Calculated properties

| Compound | Space group | System | experiment | Functional | Result |
|---|---|---|---|---|---|
| AsO₆PSn | P312, no. 149 | - | - | PBEsol | Debye characteristic temperature from elastic data 517.7 K |
| AuHSe | Aem2, no. 39 | - | - | evGW0@r2SCAN | calculated bandgap 1.95 eV |
| ordered CdSn₀.₅Si₀.₅As₀.₅Sb₁.₅ | P1, no. 1 | - | - | r2SCAN | average distance between Si and its 4 nearest neighbours 2.540 Å |
| dizirconium carbide (Zr₂C) | P3̄m1, no. 164 | - | - | revTPSS | calculated bandgap 0.00 eV |
| C40 chromium disilicide | - | - | - | LDA | lowest ω_opt(Γ) (< 0 if imaginary) 209.9 1/cm |
| FePd4Au | Pmmm | - | - | HISS | density of states within about 0.4 eV of the Fermi energy 0.345 states/eV per atom; spin polarisation near the Fermi level -29.65 %; max. atomic spin moment ms 3.661 Bohr magnetons |
| Be₃S₃SeZn | R3m, no. 160 | - | - | PET-MAD-S 1.6+D3(BJ) (machine-learned potential) | lowest ω_opt(Γ) (< 0 if imaginary) 70.72 1/cm; average κL at 300 K 28.37 W/(m·K); lattice thermal conductivity perpendicular to the c axis at 300 K 37.63 W/(m·K); lattice contribution to the c-axis thermal conductivity at 300 K 9.851 W/(m·K); isotropic average of the lattice thermal conductivity tensor at 300 K in the absence of isotopic disorder 30.20 W/(m·K) |
| SrCd | Pm-3m | - | volume = 32.07 Å³/atom (diffraction) | PET-OMAD-S (machine-learned potential) | mean atomic volume 31.2 Å^3/atom |
| Li2O | Fm-3m | - | volume = 8.19 Å³/atom (diffraction) | rigid-ion Morse (force field) | mean atomic volume 8.2 Å^3/atom |
| LaCu2Zn2 | I4/mmm | +3% biaxial strain in the (110) plane | - | HSE06 | calculated bandgap 0.00 eV |
| La2Sc3P4As | Imm2 | +0.8% biaxial strain in the (010) plane | - | HSE06 | mean atomic volume 23.0 Å^3/atom |
| AuIn₂Ni₂ | P3m1, no. 156 | - | - | PET-OMat-S (machine-learned potential) | lowest ω_opt(Γ) (< 0 if imaginary) 80.15 1/cm |